DFT (r2SCAN) run on Bi₃Pd₄Sr₂ (Cmce) finished: volume = 24 Å^3/atom
r²SCAN+rVV10 run on Cs2RbGaBr4 (Imma) finished: volume = 41 Å^3/atom
r²SCAN+rVV10 run on BiCsK₂ (Fm3̄m) finished: volume = 41 Å^3/atom
DFT (r2SCAN) run on F₆Rb₂Tc (P3̄m1) finished: volume = 16 Å^3/atom; vs measured: volume = 16.21 Å³/atom (200 K, diffraction)